{"formula": "MgZn2O3", "sg": "Immm", "xc": "DSH", "calculated Eg^dir [eV]": 2.931, "measured": "MgZn2O3 (alloy, P63mc): band gap 3.99 eV (film, optical transmission)"}
{"formula": "Cu2GaAlOSe3", "sg": "P1", "case": "on the lattice of Cu2InAlOSe3", "xc": "DFT (LDA)", "calculated Eg^dir [eV]": 0.349}
{"formula": "lanthanum oxide bromide", "sg": "P4/nmm, no. 129", "case": "under 1 GPa", "xc": "hybrid DFT (HSE06)", "calculated Eg^dir [eV]": 5.258, "measured": "LaOBr (P4/nmm) at ambient pressure: band gap 5.35 eV (powder, diffuse reflectance)"}
{"formula": "InGa₃As₃Sb", "sg": "Pm, no. 6", "xc": "hybrid DFT (HSE06)", "calculated Eg^dir [eV]": 0.177, "Voigt–Reuss–Hill shear modulus [GPa]": 37.12, "isotropic Young's modulus in the Voigt–Reuss–Hill (VRH) scheme [GPa]": 92.58, "isotropic Poisson ratio (VRH)": 0.247, "Vickers hardness (empirical model) [GPa]": 5.606, "polycrystalline longitudinal sound velocity [km/s]": 4.527}
{"formula": "AlGe2Sb", "sg": "I-42d", "case": "on the lattice of GaGe2Sb", "xc": "GW (G₀W₀@r2SCAN)", "calculated Eg^dir [eV]": 0.951}
{"formula": "Mg3ZnO4", "sg": "Cmmm", "case": "+2% biaxial strain in the (001) plane, other dimensions held", "xc": "B3LYP", "calculated Eg^dir [eV]": 5.447}
{"formula": "MgZnO2", "sg": "P-3m1", "xc": "hybrid DFT (HSE06)", "calculated Eg^dir [eV]": 3.727, "measured": "MgZnO2 (alloy, P63mc): band gap 4.5 eV (film)"}
{"formula": "Y2O2Te", "sg": "I4/mmm", "case": "at 10 GPa", "xc": "hybrid DFT (HSE06)", "calculated Eg^dir [eV]": 3.239}
{"formula": "NaLi2BiBr6", "sg": "R-3", "case": "+0.75% biaxial strain in the (0001) plane", "xc": "hybrid DFT (HSE06)", "calculated Eg^dir [eV]": 4.309}
{"formula": "beryllium monosulfide", "sg": "P3̄m1, no. 164", "case": "at the lattice parameters of BeSe", "xc": "HSE06+D3(BJ)", "calculated Eg^dir [eV]": 5.505}
{"formula": "CuGePS", "sg": "R3m, no. 160", "xc": "MS2", "remark": "doubtful: the gap is so narrow that the bands may be crossed or inverted", "calculated Eg^dir [eV]": 0.175}
{"formula": "Ba₂AuN", "sg": "R3m, no. 160", "xc": "DD-PBE0", "calculated Eg^dir [eV]": 1.347}
{"formula": "Zn₂Ga₃AlO₈", "sg": "R3̄m, no. 166", "case": "biaxial ε∥ = +3%, (0001) plane", "xc": "DFT (LDA)", "calculated Eg^dir [eV]": 2.471}
{"formula": "zinc aluminum sulfide", "sg": "P4̄2m, no. 111", "case": "at the lattice parameters of ZnAl₂Se₄", "xc": "DFT (r2SCAN)", "calculated Eg^dir [eV]": 2.743}
{"formula": "tetragonal ZrOS", "sg": "P4/nmm", "xc": "SCAN+rVV10", "calculated Eg^dir [eV]": 1.185}
{"formula": "InSbTe₃", "sg": "P2₁/m, no. 11", "case": "at the lattice parameters of BiSbTe₃", "xc": "hybrid DFT (HSE06)", "remark": "doubtful", "calculated Eg^dir [eV]": 0.893}
{"formula": "InAl₄PAs₄", "sg": "R3m, no. 160", "case": "+0.75% [0001] uniaxial strain", "xc": "HISS", "calculated Eg^dir [eV]": 2.216}
{"formula": "HfSnPtSe6", "sg": "R3", "case": "-2.4% biaxial strain in the (0001) plane", "xc": "HSE06+D3(BJ)", "calculated Eg^dir [eV]": 1.851, "energy relative to the unstrained structure [meV per atom]": 10.77, "average in-plane stress (tensile positive) [GPa]": -3.172}
{"formula": "PbGe₂Te₃", "sg": "Cm, no. 8", "case": "ε_biax = +2% in the (001) plane, all other strains zero", "xc": "hybrid DFT (HSE06)", "calculated Eg^dir [eV]": 1.291}
{"formula": "Si2Br", "sg": "R-3m", "xc": "hybrid DFT (HSE06)", "calculated Eg^dir [eV]": 2.317}
{"formula": "Hg₂ZnSe₃", "sg": "P3m1, no. 156", "case": "under 2 GPa", "xc": "HSEsol", "calculated Eg^dir [eV]": 0.398}
{"formula": "arsenious oxide", "sg": "R3m, no. 160", "xc": "HSEsol", "calculated Eg^dir [eV]": 4.427, "measured": "As2O3 (monoclinic, P21/c): band gap 4.0 eV"}
{"formula": "KCuC₂", "sg": "P4/mmm, no. 123", "xc": "HISS+SOC", "calculated Eg^dir [eV]": 3.532, "hole effective mass (harmonic mean over directions) [m_e]": 1.018, "Voigt–Reuss–Hill shear modulus [GPa]": 16.66, "isotropic Young's modulus in the Voigt–Reuss–Hill (VRH) scheme [GPa]": 42.87, "elastic stiffness c11 [GPa]": 31.20, "elastic stiffness c12 [GPa]": 13.26}
{"formula": "ZrAs₂O₆F₂", "sg": "P3̄m1, no. 164", "case": "under 2 GPa", "xc": "GW (G₀W₀@HSE06)", "calculated Eg^dir [eV]": 7.242}